Simulation summary

Q: What does r2SCAN+D3(BJ)-ATM give for CeSnO4 [P4/mmm] (1 + 1 superlattice)?
A: The mean atomic volume is 12.2 Å3/atom.

Q: What does PET-OMat-S (machine-learned potential) give for LaYRh$_2$In$_4$ [C2/m] (SL with (m, n) = (2, 2))?
A: The formation enthalpy is -0.64 eV per atom.

In the lab, BaTiO3 (P4mm) shows a volume of 12.81 Å³/atom (298 K, diffraction).
Task: estimate the PET-OMat-S (machine-learned potential) result for tetragonal perovskite barium titanium oxide.
Answer: mean atomic volume 13.5 Å3/atom

Q: What does mTASK give for AgInSeS [Pm] (SL with (m, n) = (1, 1))?
A: The average DOS within approximately ±0.4 eV of the Fermi level is 0.110 states/eV per atom.

Q: What does MACE-MPA-0 (machine-learned potential) give for AlSe [Fm-3m]?
A: The polycrystalline longitudinal sound velocity is 4.524 km/s, the isotropic aggregate V$_S$ is 2.460 km/s and the Debye temperature derived from elastic moduli is 299.5 K.

Task: estimate the HSE12 result for V6PdPt [Pm-3] (1 + 1 superlattice).
Answer: average DOS within approximately ±0.4 eV of the Fermi level 0.717 states/eV per atom

As measured, ZnSiAs2 (I-42d) has a formation enthalpy of -92.9 kJ/mol.
Q: What does PBEsol give for chalcopyrite zinc silicon diarsenide?
A: The formation enthalpy is -0.17 eV per atom.

Task: estimate the r²SCAN result for CaCoAuSiGe [Imm2] (SL with (m, n) = (1, 1)).
Answer: formation enthalpy -0.44 eV per atom

Task: estimate the SevenNet-0+D3(BJ) (machine-learned potential) result for Ag4Si2TeSSe4 [Cm, monoclinic] (1:1 superlattice).
Answer: bulk modulus B 40 GPa

Q: What does r²SCAN give for Ta4CoNi [Cmme] (1 + 1 superlattice)?
A: The D$_{calc}$ is 15.11 g/cm³, the mean nearest-neighbour (NN) spacing is 2.550 Å, the a-axis lattice constant is 4.905 Å, the b-axis lattice constant is 8.701 Å, the c lattice constant is 8.668 Å and the mean interatomic distance between nickel and its 10 nearest neighbouring atoms is 2.593 Å.

Q: What does r²SCAN give for Pb3SnSeSTe2 [Cm] (1:1 superlattice) (remark: doubtful)?
A: The harmonic mean of the directional hole effective masses is 0.170 m₀.

Experiment gives PbO (P4/nmm) a density of 9.34 g/cm³ (red, tetragonal (litharge), 303 K) and a = 3.98, c = 5.023 Å (α-PbO litharge, tetragonal).
Task: estimate the r2SCAN+D3(BJ) result for α-lead monoxide [P4/nmm].
Answer: D$_{calc}$ 9.243 g/cm³, mean nearest-neighbour (NN) spacing 2.322 Å, a-axis lattice constant 3.992 Å, c lattice constant 5.033 Å and mean interatomic distance between lead and its 4 nearest neighbouring atoms 2.322 Å

Q: What does HLE17 give for Cu$_4$Ge$_2$Se$_3$S$_3$ [Pmm2] (SL with (m, n) = (1, 1))?
A: The calculated E$_g$ is 0.00 eV.

When Ti3Al (P63/mmc) is measured, the volume is 16.72 Å³/atom (300 K, diffraction).
Q: What does MACE-MPA-0 (machine-learned potential) give for trititanium aluminide [Pmmn]?
A: The mean atomic volume is 16.6 Å3/atom.

Task: estimate the BEEF-vdW result for BaGa3Si [I4mm].
Answer: average DOS within approximately ±0.4 eV of the Fermi level 0.272 states/eV per atom

Q: What does BEEF-vdW give for hexagonal Ti$_3$Sn?
A: The mean atomic volume is 18.0 Å3/atom.

Q: What does r²SCAN give for HfFeZn$_2$Ag$_2$ [Imm2] (SL with (m, n) = (1, 1))?
A: The average DOS within approximately ±0.4 eV of the Fermi level is 0.498 states/eV per atom, the spin polarization near E$_F$ is -62.92 %, the G$_{VRH}$ is 55.62 GPa, the Hill-averaged Young's modulus is 144.8 GPa, the maximum phonon frequency at Γ (simulation cell) is 311.4 cm-1 and the maximum atom-resolved spin moment is 2.980 μ_B.

Task: estimate the SevenNet-l3i5 (machine-learned potential) result for Ga$_2$RuIr [Fm$\bar{3}$m].
Answer: formation enthalpy -0.41 eV per atom

Task: estimate the PBEsol result for RbHTe [P2$_1$/m].
Answer: mean atomic volume 32.9 Å3/atom

Task: estimate the MACE-MPA-0 (machine-learned potential) result for SrCaMg$_4$In$_2$O$_2$ [P4/mmm] (SL with (m, n) = (1, 1)).
Answer: bulk modulus B 54 GPa

Q: What does r²SCAN give for Zr$_4$NiCo [I422]?
A: The mean atomic volume is 18.2 Å3/atom.

Task: estimate the MS0 result for a nanosheet of Po$_2$Bi$_2$S (two monolayers in the same orientation, polonium above bismuth).
Answer: calculated E$_g$ 0.39 eV

Q: What does SevenNet-0 (machine-learned potential) give for ordered Ta$_{0.5}$Nb$_{0.5}$Co$_2$ [Pmma] (SL with (m, n) = (2, 2))?
A: The formation enthalpy is -0.22 eV per atom.

Task: estimate the PBEsol result for TiMgGa [P6$_3$/mmc].
Answer: Debye temperature derived from elastic moduli 465.5 K